Calculated properties

Calculations on tetragonal ordered Cd0.5Hg0.5Se [P4/mmm] with HSE03 yield a computed band gap of 0.00 eV.
With HSE06 hybrid DFT, we obtain for tetragonal ordered Cd0.5Zn0.5SiP2 [I-4] a computed band gap of 2.12 eV.
Calculations on rhombohedral Cs2K2BeBi2 [R-3m] with optB88-vdW yield a computed band gap of 0.43 eV.
Calculations on 2H-Si ([1-100], [0001] shear strain component = +1.5%) with DFT (PBEsol) yield a computed band gap of 0.28 eV. Experimentally, unstrained Si (4-layer polytype, P63/mmc) has a band gap of 1.2 eV (optical transmission).
Calculations on tetragonal Nb7Au [P4/mmm] with HSE12s yield a computed band gap of 0.00 eV.
With HISS+SOC, we obtain for cubic MgZr3 [Pm-3m] a computed band gap of 0.00 eV.
Calculations on tetragonal Y2Sc4In2PN [I4/mmm] with HISS yield a computed band gap of 0.00 eV.
With r2SCAN meta-GGA, we obtain for famatinite Cu3SbS4 [I-42m] (+1.6% biaxial strain in the (100) plane) a computed band gap of 0.00 eV. Experimentally, unstrained Cu3SbS4 (famatinite, I-42m) has a band gap of 0.74 eV (298 K).
Calculations on Ba3MoO6 [C2/m] (+2% biaxial strain in the (010) plane) with PBE0+SOC yield a computed band gap of 4.03 eV.
Calculations on trigonal Sr3AsP [P3m1] with HSE06 hybrid DFT (remark: doubtful: it relaxed to a cell whose proportions differ from the given one's by over 8%) yield a computed band gap of 1.93 eV.
With vdW-DF-cx, we obtain for CaRu2SiGe [I4mm] (on the lattice of CaCo2SiGe) a computed band gap of 0.00 eV.
With HISS, we obtain for tetragonal YRh2Sn [I4/mmm] ([110], [001] shear strain component = +3%) a computed band gap of 0.00 eV.
With evGW@r2SCAN, we obtain for BaMnWO6 [P312] (-2% uniaxial strain along [11-20]) a computed band gap of 4.63 eV.
Calculations on 3R-MoS2 [R3m] (-1% uniaxial strain along [1-100]) with LDA (VWN) yield a computed band gap of 0.93 eV.
With HSE06 hybrid DFT, we obtain for wurtzite ZnS [P63mc] (under uniaxial strain of +1.5% in the [1-100] direction) a computed band gap of 3.25 eV. In the lab, unstrained ZnS (2H, P63mc) shows a band gap of 3.91 eV (2 K, gap at Gamma).
With rSCAN, we obtain for hexagonal Nb4GaGeC2 [P-6m2] a computed band gap of 0.00 eV.